First-principles data

Within hybrid DFT (HSE06), BiSnIr (F-43m) is found to have a theoretical band gap of 0.00 eV. Within r²SCAN + SOC, Be2SrK2F8 (R-3m) is found to have a VB spin splitting of 0.00 meV, a valence-band spin-splitting coefficient α of 0.00 eV Å, a spin splitting of the conduction band of 0.00 meV and a spin-splitting parameter α of the conduction band of 0.00 eV Å. Ga2NiDy (Cmcm) was studied in DFT (r2SCAN), where its spectral position of the reflectivity minimum equals 400 nm and its reflectivity at the bottom of the spectral dip equals 43 %. ZnAuCu4 (P6/mmm) was studied in DFT (r2SCAN), where its electronic DOS at the Fermi energy equals 0.28 per eV per atom. Pd2NiTe2 (Ibam) was studied in DFT (r2SCAN), where its volume-specific absorption cross-section σ_abs/V of a small sphere in H₂O (400–700 nm) equals 22 μm²/μm³ and its volume-specific absorption cross-section σ_abs/V of a small sphere in H₂O (700–1350 nm) equals 5.1 μm²/μm³. Within r²SCAN+rVV10, rhenium pentachloride (P21/c) is found to have a mean Re Bader volume of 12.6 Å³ and a mean Cl Bader volume of 26.7 Å³. Within DFT (r2SCAN), Ga2Rh4VSc (P4/mmm) is found to have an interband ε_2 at 0.5 eV of 47, an interband ε_2 at 0.75 eV of 32, an interband ε_2 at 1 eV of 28, an interband ε_2 at 1.25 eV of 25, an interband ε_2 at 1.5 eV of 23 and an interband ε_2 at 2 eV of 21. Within hybrid DFT (HSE06), In2(C2O4)(SeO3)2·4H2O (P-1) is found to have a theoretical band gap of 5.08 eV. Within DFT (r2SCAN), VAlMgS4 (Imma) is found to have a magnetization M of 0.00 Bohr magnetons per atom. Within r²SCAN+U, Rb2Co(SO4)2·6H2O (P21/c) is found to have a μ_Co of 2.64 μ_B. Within DFT (r2SCAN), ZnPt2Zr (Pmmn) is found to have an electronic DOS at the Fermi energy of 0.34 per eV per atom. Within DFT (r2SCAN), RhNb2Si2 (P4/mbm) is found to have a shortest Si–Si bond length of 2.36 Å, a d_NN(Rh–Si) of 2.45 Å and a d_NN(Nb–Si) of 2.57 Å. Within r²SCAN+rVV10, TaAgBaSe4 (P21/m) is found to have a d_NN(Ta–Se) of 2.38 Å, a d_NN(Ag–Se) of 2.61 Å and a d_NN(Ba–Se) of 3.26 Å. PbAgF4 (I4/mcm) was studied in DFT (r2SCAN), where its mean Ag Bader volume equals 16.7 Å³, its mean Pb Bader volume equals 19.9 Å³ and its mean F Bader volume equals 14.4 Å³. Within r²SCAN+U, K2LiNpBr6 (P21/c) is found to have a Np spin moment magnitude (with SOC) of 3.65 μ_B and a net spin moment μ_S from a spin-orbit calculation of 3.88 μB per formula unit. In2Mn3Br8 (C2/m) was studied in r²SCAN+U+rVV10 shifted to the HSE06 gap, where its n_b(589 nm) equals 2.07, its RI at 589 nm (5° from the c axis) equals 2.09 and its index of refraction at 589 nm approximately perpendicular to the bc-plane equals 2.17. ErSbO4 (P21/c) was studied in DFT (r2SCAN), where its formation energy per atom equals -2.66 eV per atom. Within DFT (r2SCAN), In6MgSr (P4/mmm) is found to have a color coordinate L* of 87, a CIELAB a* of 0.00, a b* value of 0.00 and a CIELAB chroma of 0.00. In2PdHf6 (P-62m) was studied in DFT (r2SCAN), where its hafnium 5d density of states at the Fermi energy per eV per hafnium atom equals 0.89, its palladium 4d density of states at the Fermi energy per eV per palladium atom equals 0.13, its indium 5s density of states at the Fermi energy per eV per indium atom equals 0.016 and its indium 5p density of states at the Fermi energy per eV per indium atom equals 0.19. Sr2MgCu3As4 (P-4m2) was studied in DFT (r2SCAN), where its d_NN(Cu–As) equals 2.48 Å, its d_NN(Mg–As) equals 2.64 Å and its d_NN(Sr–As) equals 3.28 Å. Experiment gives C18H12N4O4 (P-1) a volume of 10.31 Å³/atom (298 K, diffraction). C18H12N4O4 (P-1) was studied in r²SCAN+rVV10, where its atomic volume equals 9.4 A^3/atom. V2MoAu (P4/nmm) was studied in DFT (r2SCAN), where its d_NN(V–Mo) equals 2.61 Å and its d_NN(V–Au) equals 2.71 Å. Within r²SCAN+rVV10, Np2ThCs3Se6 (C2/m) is found to have a mean Cs Bader volume of 37.7 Å³, a mean Th Bader volume of 23.0 Å³, a mean Np Bader volume of 23.2 Å³ and a mean Se Bader volume of 36.7 Å³. In4Ir4Gd16O (F-43m) was studied in DFT (r2SCAN), where its electronic density of states N(E_F) with SO coupling equals 0.63 per eV per atom. YAgS2O8 (P21/m) was studied in r²SCAN shifted to the HSE06 gap, where its threshold energy for direct absorption of 1 per micrometer equals 5.98 eV, its theoretical absorption onset relative to the band gap equals 0.93 eV, its threshold energy for direct absorption of 10 per micrometer equals 8.11 eV, its absorption coefficient at 589 nm from direct transitions equals 0.00 per μm and its limiting efficiency of a 0.5-micrometre-thick solar cell based on the direct absorption spectrum equals 0.0 %. RuZr2Si2 (C2/m) was studied in DFT (r2SCAN), where its formation energy per atom equals -0.97 eV per atom. Tl3KRb2Br6 (C2/m) was studied in hybrid DFT (HSE06), where its theoretical minimum direct energy gap equals 4.13 eV, its theoretical fundamental gap including spin–orbit effects equals 3.91 eV and its theoretical SOC-corrected minimum direct gap equals 3.91 eV. Ti2WC3 (C2/m) was studied in DFT (r2SCAN), where its bare Drude plasma energy equals 4.79 eV, its lowest bare plasma energy over all polarisations equals 4.46 eV, its lowest plasmon energy equals 23.85 eV, its solar absorptance α_s (opaque) equals 45 %, its visible transmittance T_vis at a film thickness of 10 nm equals 39 % and its width of the hyperbolic region equals 0.00 eV. Na8UO6 (R-3) was studied in r²SCAN+rVV10, where its C11 equals 85.6 GPa, its C12 equals 23.2 GPa, its C13 equals 7.8 GPa, its C33 equals 41.7 GPa, its C44 equals 1.8 GPa and its C14 equals -0.4 GPa. GaLaSe2 (Pmc21) was studied in r²SCAN+rVV10, where its d_NN(Ga–Se) equals 2.48 Å and its d_NN(La–Se) equals 3.08 Å. La2Au5Zn5 (Pmmm) was studied in DFT (r2SCAN), where its electron occupation of the 3d subshell per zinc atom equals 10 and its centre of gravity of the occupied Zn 3d states with respect to the Fermi energy equals -7.55 eV. Within r²SCAN+U, FeNiNaF6 (P-31c) is found to have a modulus of rigidity (G) of 24.3 GPa, a Young modulus of 62.4 GPa, a Poisson's coefficient ν of 0.28, a calculated density of 3.68 g cm⁻³, a bulk modulus (K) of 41.3 GPa and a universal elastic anisotropy index of 0.87.